* TiNbCN (space group No. 8), -1.5% equibiaxial strain in (001): DFT (PBEsol) mean atomic volume 10.0 Å³/atom
* RuRhAg2 (space group P4/mmm): DFT (PBE) mean atomic volume 15.9 Å³/atom
* ZrSe2 (space group No. 225): DFT (PBE) mean atomic volume 23.9 Å³/atom
* 4H-SiC (space group P63mc), -1.6% uniaxial strain along [0001]: GFN1-xTB (tight binding) mean atomic volume 11.2 Å³/atom; vs experimental value: unstrained SiC (R3m): volume = 10.33 Å³/atom (diffraction)
* Pb4SnS3Te2 (space group No. 107): DFT (LDA) mean atomic volume 27.9 Å³/atom
* TaNbO4 (space group Cmmm): DFT (PBEsol) mean atomic volume 11.7 Å³/atom
* MgCdZn2O4 (space group No. 156), +0.75% equibiaxial strain in (0001): MACE-MPA-0 (machine-learned potential) mean atomic volume 13.5 Å³/atom
* Al2PAs (space group R3m), +0.75% uniaxial strain along [11-20]: SevenNet-l3i5+D3(BJ) (machine-learned potential) mean atomic volume 21.4 Å³/atom
* stannite-type Cu2CdSnSe4: DFT (PBEsol) mean atomic volume 24.0 Å³/atom; vs experimental value: volume = 24.26 Å³/atom (diffraction)
* orthorhombic tridymite (SiO2) (space group No. 20), +1% strain applied along the [010] axis: non-SCC DFTB (tight binding) mean atomic volume 13.9 Å³/atom; vs experimental value: unstrained SiO2 (C2221): volume = 15.08 Å³/atom (diffraction)
* TiSi (space group No. 65), +1.2% equibiaxial strain in (100): PET-OMAD-S (machine-learned potential) mean atomic volume 14.2 Å³/atom
* Pt2Ni2SiGe3 (space group No. 6), -1.5% equibiaxial strain in (001): DFT (PBEsol) mean atomic volume 14.2 Å³/atom